Simulation summary

C26H16O2 [P21/c], biaxially strained by +1% in the (010) plane by B1WC -> theoretical min. direct gap 2.689 eV
Hf4S4Se6Sn [P3m1], uniaxial [1-100] strain of +3% by hybrid DFT (HSE06) -> theoretical min. direct gap 1.674 eV
orthorhombic InO4V, biaxially strained by +3% in the (001) plane, cell otherwise fixed by DFT (PBEsol) -> theoretical min. direct gap 3.037 eV
K3Te4V [I-43m] by evGW@r²SCAN -> theoretical min. direct gap 2.604 eV
wurtzite CdTe [P63mc], applied [11-20]–[1-100] shear of +3.6% by hybrid DFT (HSE06) -> theoretical min. direct gap 1.465 eV, harmonic average of the effective mass of holes over crystal directions 0.268 m_0, energy difference ΔE with respect to the unstrained lattice 1.960 meV atom⁻¹, shear stress σs 0.495 GPa [lab value: CdTe (P63mc): band gap = 1.47 eV (film, UV-Vis absorption); unstrained CdTe (F-43m): hole mass = 0.72 mₑ (of the heavy hole)]
AgAuCl4 [C2/m], uniaxial [001] strain of +1.5% by r²SCANh -> theoretical min. direct gap 1.861 eV
BaAg2GeSe2Te2 [Fmm2], on the lattice of BaAg2SiSe2Te2 by DFT (r2SCAN) -> theoretical min. direct gap 0.303 eV
Ag3AsSe3 [R3c], +1.5% biaxial strain in the (0001) plane, other dimensions held by HSE06@PBE -> theoretical min. direct gap 1.747 eV
F6MgSrZn [P312], biaxially strained by -0.5% in the (0001) plane by hybrid DFT (HSE06) -> theoretical min. direct gap 7.822 eV, energy difference ΔE with respect to the unstrained lattice 0.350 meV atom⁻¹, average in-plane stress (tensile positive) -0.569 GPa
Rb2Ag2HfTe4 [C2/m], +1% biaxial strain in the (001) plane by ωB97X -> theoretical min. direct gap 4.928 eV
Ba2O5Pd3 [Cmmm], under 15 GPa pressure by hybrid DFT (HSE06) (remark: doubtful) -> theoretical min. direct gap 1.118 eV
PtSeS [Pm], Pm order with 50% unlike pairs by HSE06+D3 -> theoretical min. direct gap 1.471 eV, relative energy vs. the P2/m ordering with 67% heteroatomic pairs 5.020 meV atom⁻¹
PbSrTe2 [P4/mmm], lattice fixed to that of CaPbTe2 by DFT (r2SCAN) -> theoretical min. direct gap 1.361 eV
Mg5PbS6 [P3m1] by hybrid DFT (HSE06) -> theoretical min. direct gap 2.408 eV
BiBrCaSe2 [C2/m], biaxially strained by +1.5% in the (001) plane by DD-PBE0 -> theoretical min. direct gap 2.478 eV
Br2PdS6 [P-1], uniaxial [001] strain of +1% by SOGGA11-X -> theoretical min. direct gap 4.024 eV
C26H18N4Ni [Cmc21], under 4.5 GPa pressure by hybrid DFT (HSE06) -> theoretical min. direct gap 1.856 eV, harmonic average of the effective mass of holes over crystal directions 1.357 m_0
Bi2O7Si2 [C2/m], biaxially strained by +0.5% in the (001) plane by evGW0@r²SCAN -> theoretical min. direct gap 4.013 eV
Ba2BiH [P4/nmm] by evGW0@r²SCAN -> theoretical min. direct gap 1.342 eV
Bi5S4SbTe5 [P3m1] by GAM -> theoretical min. direct gap 0.168 eV
Br6RbV [F-43m], lattice fixed to that of CsVBr6 by GW (G₀W₀@r²SCAN) -> theoretical min. direct gap 2.345 eV, median energy of optical transitions 4.979 eV
Mg2HgSe2Te [Cmc21] by hybrid DFT (HSE06) -> theoretical min. direct gap 2.171 eV, harmonic average of the effective mass of holes over crystal directions 0.435 m_0
GaIn4Sb6Sc [Pmm2] by v2-sregTM -> theoretical min. direct gap 0.452 eV
Pt2S6Ti [R-3] by r²SCAN+D3(BJ) -> theoretical min. direct gap 1.161 eV